CdP2 (space group Pna21) was studied in r2SCANh (remark: without LO-TO splitting), where its maximum zone-center phonon frequency (no LO-TO splitting) equals 474 1/cm. As measured, CdP2 (P43212) has a highest zone-centre phonon of 465.7 cm⁻¹ (single crystal, infrared reflectance). monoclinic Cu₃Ge₁₅O₂₆ (space group Pm) was studied in r²SCAN, where its density equals 6.28 g/cm3, its decomposition energy ΔE_d (compound minus competing phases) equals 49 meV/atom, its E_coh equals 4.83 eV/atom and its DOS(E_F) equals 0.06 per eV per atom. Within r²SCAN, trigonal KNaPbCd₃O₆(11-24) (space group P3₁12) is found to have a specific surface energy of 0.6 J/m². Within r²SCAN, orthorhombic ordered CdSe₀.₅S₀.₅ (space group Pna2₁) is found to have a bulk modulus B of 56 GPa. orthorhombic TbB₂C (space group Pbam) was studied in r²SCAN, where its density equals 7.37 g/cm3, its decomposition energy ΔE_d (compound minus competing phases) equals -2 meV/atom and its DOS(E_F) equals 0.20 per eV per atom. Within r²SCAN, monoclinic Tm₁₁S₁₄ (space group C2/m) is found to have a density of 7.06 g/cm3, a decomposition energy ΔE_d (compound minus competing phases) of 33 meV/atom and a DOS(E_F) of 0.28 per eV per atom. Within r²SCAN, trigonal MnFeRu₂Ga₂ (space group P-3m1) is found to have a formation energy from the elements of -0.2 eV/atom. Within r2SCAN+U, tetragonal MgNi₂O₄ (space group I4₁/amd) (remark: without scattering by spins) is found to have an a-axis lattice thermal conductivity κ_lat at 300 K (r2SCAN+U, phonon BTE) of 24.12 W/m·K, a b-axis lattice thermal conductivity κ_l at T = 300 K from Boltzmann transport theory at the r²SCAN+U level of 24.12 W/m·K, a r²SCAN+U Boltzmann transport lattice thermal conductivity κ_lat along [001] at 300 K of 18.67 W/m·K, a lattice thermal conductivity along the most conductive direction at 300 K (BTE, r2SCAN+U) of 24.12 W/m·K and an average lattice thermal conductivity of the isotopically pure crystal at 300 K (BTE, r2SCAN+U) of 22.73 W/m·K.